PET-OMat-S (machine-learned potential) gives a neutral S monovacancy (site 4 of 7) in NbS$_{7}$SeW$_{3}$ in P3m1 (36-atom cell, from the pure elements) (remark: doubtful: it includes the strain energy of another functional's geometry) a defect formation energy of 2.29 eV.
DFT-PBE gives Cs$_{2}$LaTe$_{6}$YZn$_{2}$ in C2/m a mean clamped-ion dielectric constant of 6.303 and a direction-averaged n(0) of 2.511.
r²SCAN+D3(BJ) gives the O$_{6}$Sr$_{2}$TiZr(100) surface in I4/m (8.4 Å film) an electron affinity (EA) of 2.91 eV.
DFT (r2SCAN) gives F substituting for O in O$_{2}$Ti in P3$_{1}$21 (1 in 18) (remark: doubtful: it includes the strain energy of another functional's geometry) a substitutional energy of 0.74 eV.
BLYP+D3 gives Ga substituting for Zn in HgS$_{2}$Zn in P3m1 (1 in 9) (remark: doubtful: it includes the strain energy of another functional's geometry) a substitutional energy of 0.59 eV.
DFT-PBE gives the (10-10) surface of hexagonal-diamond Ge in P63/mmc (3.5 Å film, hydrogen-capped) an electron affinity (EA) of 2.87 eV.
WC predicts that B2 MgPd has a computed energy band gap of 0.00 eV.
DFT (LDA) predicts that the ferroelectric LiO$_{3}$Ta(11$\bar{2}$0) surface in R3c (5.1 Å film) has a computed energy band gap of 3.88 eV. In the lab, bulk LiO3Ta (R3c) shows a band gap of 4.53 eV (powder, diffuse reflectance).
DFT-PBE gives Ga substituting for Bi (site 2 of 2) in a sheet of ScBi2SbTe6 (1 in 4) (remark: doubtful) an ionization energy of 4.97 eV.
DFT-PBEsol predicts that the (0001) surface of hexagonal Na3Bi in P63/mmc (14.4 Å film) has an electron affinity (EA) of 2.80 eV.
DFT-PBEsol gives Al substituting for Si (site 2 of 3) in C$_{2}$PbSi in P3m1 (1 in 9) (remark: doubtful) a net μ$_{spin}$ per cell of 0.250 μ_B and a highest spin moment of any atom of 0.029 μ_B.
DFT-PBEsol gives the (010) surface of HfTiS4 in Pc (17.9 Å film) an electron affinity (EA) of 5.48 eV.
PBE0@PBE predicts that orthorhombic MgN$_{2}$Si in Pna2$_{1}$ has a computed energy band gap of 6.04 eV. When it is measured, the band gap is 5.6 eV (wurtzite-type superstructure, orthorhombic, powder, X-ray absorption and emission spectroscopy).
DFT-PBEsol gives the chalcopyrite CuGaSe$_{2}$(110) surface (11.9 Å film) a computed energy band gap of 0.91 eV. When CuGaSe2 (I-42d) is measured, the band gap is 1.66 eV (bulk sample grown by CVD).
DFT-PBEsol gives neutral antisite Zr on the Ti sublattice in N$_{3}$Ti$_{2}$Zr in P$\bar{3}$m1 (24-atom cell) a density of electronic states g(E) within roughly 0.4 eV on either side of the Fermi level of 0.369 states/eV per atom.
DFT-PBEsol gives the (11-20) surface of PtTe2 in P-3m1 (8.1 Å film) a density of electronic states g(E) within roughly 0.2 eV on either side of the Fermi level of 0.641 states/eV per atom.